wolframite-type MgMoO4 (P2/c) was studied in DFT-r2SCAN, where its formation energy equals -2.48 eV per atom. In experiments on MgMoO4 (C2/m), the formation enthalpy is -335.5 kcal/mol, or -2.425 eV/atom (298 K).
In3 N5 W1 (P-1) was studied in DFT-r2SCAN, where its volume equals 17.0 Å³ per atom.
Ti2TaVN6 (P-4m2) was studied in DFT-r2SCAN, where its density equals 6.39 g/cm³, its energy above competing phases equals 86 meV/atom, its cohesive energy equals 6.40 eV/atom and its states at Fermi level equals 0.29 per eV per atom.
O6 V2 Zr1 (Cm) was studied in r2SCAN+U, where its magnetic moment equals 0.00 μB per atom.
Within DFT-r2SCAN, Al1 Fe2 Mn1 (Amm2) is found to have a volume of 12.6 Å³ per atom.
Nb1 Sb2 Th2 Zr1 (P-4m2) was studied in DFT-r2SCAN, where its density equals 9.40 g/cm³, its cohesive energy equals 5.53 eV/atom and its states at Fermi level equals 0.692 per eV per atom.
Within DFT-r2SCAN, Al1 Mn4 Nb1 Ti2 (P4/mmm) is found to have a largest atomic moment of 2.36 μB, a magnetisation of 0.52 T and a size of the spin polarisation at Fermi level of 41 %.
N4 W1 Zr2 (Fd-3m) was studied in DFT-r2SCAN, where its magnetic moment equals 0.00 μB per atom.
Within DFT-HSE06, orthorhombic AgInS2 is found to have a calculated least direct gap of 1.61 eV. When it is measured, the band gap is 2.01 eV (10 K, photoluminescence).
Within DFT-PBEsol, C2 Co2 La1 Sc1(102) (P-4m2) (non-spin-polarized) is found to have a surface energy of 1.64 J/m².
Mn8 Si1 V7 (Pm-3m) was studied in r2SCAN, under hydrostatic pressure, where its bulk modulus under hydrostatic pressure equals 95 GPa.
Cu5 F1 O4 (P-1) was studied in DFT-r2SCAN, where its formation energy equals -0.85 eV per atom.
C6 Hf5 Nb1 (C2/m) was studied in r2SCAN+DMFT at 600 K with a fixed double counting, where its magnetic ions' share of the states at the poorer edge of the gap by DMFT, taken as 0 if there is no gap or a wide band sets it equals 0.00 %.
Within r2SCAN+U, Cu1 Fe1 O6 Ru2 (C2/m) is found to have a formation energy of -1.24 eV per atom.
B1 O3 Ti1 (C2/c) was studied in r2SCAN+U (remark: the magnetic order is undecided), where its magnetic moment equals 0.20 μB per atom.
Mg2 O4 Pb1 (Imma) was studied in DFT-r2SCAN, where its shear modulus equals 54 GPa and its Young's modulus equals 143 GPa.